Computed values

Within HSE06+D3(BJ), 2H-WSe2 (+1% [11-20] uniaxial strain) is found to have a computed direct gap E_g,dir of 1.884 eV. When unstrained WSe2 (P63/mmc) is measured, the smallest direct gap is 1.69 eV (0 K, reflectance of the A exciton).

Within DD-r2SCANH, HfLi2Cl6 (space group No. 148) (-1% [11-20] uniaxial strain) is found to have a computed direct gap E_g,dir of 7.503 eV.

ZnAlAsSe (space group R3m) was studied in DFT-HSE06, where its computed direct gap E_g,dir equals 2.445 eV.

Within HSE12, OsNbP (space group No. 216) is found to have a computed direct gap E_g,dir of 2.494 eV, a G_VRH of 92.89 GPa, an aggregate Young's modulus Y (VRH) of 247.6 GPa, a C11 of 342.3 GPa, a C12 of 198.2 GPa and a C44 of 110.1 GPa.

CsMgRbF4 (space group No. 107) (in the RbMgTlF4 lattice) was studied in HSE12, where its computed direct gap E_g,dir equals 9.440 eV.

Within PBEsol+SOC, Sr2TeH2 (space group No. 139) (in the Ca2TeH2 lattice) is found to have a computed direct gap E_g,dir of 1.380 eV.

RhCdTlF6 (space group No. 149) was studied in DFT-HSE06, where its computed direct gap E_g,dir equals 4.354 eV.

GaCd2AgTe4 (space group No. 121) was studied in DD-r2SCANH, where its computed direct gap E_g,dir equals 1.528 eV.

Within optB88-vdW, Li2Rb2GeO4 (space group No. 12) (in the Rb2Li2PbO4 lattice) is found to have a computed direct gap E_g,dir of 1.525 eV.

BeLiP (space group No. 166) was studied in HSE12s, where its computed direct gap E_g,dir equals 2.891 eV.

K4STe (space group No. 166) was studied in DFT (LDA), where its computed direct gap E_g,dir equals 1.749 eV.

Al5PAs3Sb (space group R3m) was studied in DFT-HSE06, where its computed direct gap E_g,dir equals 1.523 eV.

Within HISS, ZrTl2F6 (space group No. 164) ((0001) plane strained biaxially by +1%) is found to have a computed direct gap E_g,dir of 6.708 eV.

Within N12-SX, InTlNa2Br4 (space group No. 10) (uniaxial strain ∥ [100]: +3%, transverse dimensions constant) is found to have a computed direct gap E_g,dir of 3.523 eV.

Within DD-RSH-CAM, GaAlZn3CdAg2S8 (space group No. 1) is found to have a computed direct gap E_g,dir of 3.503 eV.

Al3NPAs (space group No. 44) (+0.5% [010] uniaxial strain) was studied in DFT-r2SCAN, where its computed direct gap E_g,dir equals 0.880 eV.

GaTlLi2S4 (space group No. 82) was studied in DFT-HSE06, where its computed direct gap E_g,dir equals 2.822 eV.

Within M06-2X, InGaBaS4 (space group No. 125) is found to have a computed direct gap E_g,dir of 6.178 eV.

KBrCl2 (space group No. 166) (+1.5% shear deformation between [1-100] and [0001]) was studied in PBEsol0, where its computed direct gap E_g,dir equals 4.844 eV, its strain-induced change in total energy equals 0.011 meV per atom and its shear stress equals 0.006 GPa.

Hg2Mg2Se3Te (space group No. 156) was studied in N12-SX, where its computed direct gap E_g,dir equals 0.796 eV and its hole conductivity effective mass (directional harmonic mean) equals 0.222 m0.

Within DSH, ZnTe (space group R3m) is found to have a computed direct gap E_g,dir of 2.682 eV. Experiment gives ZnTe (F-43m) a band gap of 2.26 eV (298 K).

Within DFT-HSE06, Ca3PBrI2 (space group No. 6) is found to have a computed direct gap E_g,dir of 3.086 eV.

Bi4SeTe5 (space group R-3m) (+1.6% uniaxial strain along [1-100], other dimensions held) was studied in DFT-HSE06, where its computed direct gap E_g,dir equals 0.670 eV.

SnSiO4 (space group No. 65) was studied in GW (G0W0@r2SCAN), where its computed direct gap E_g,dir equals 4.674 eV.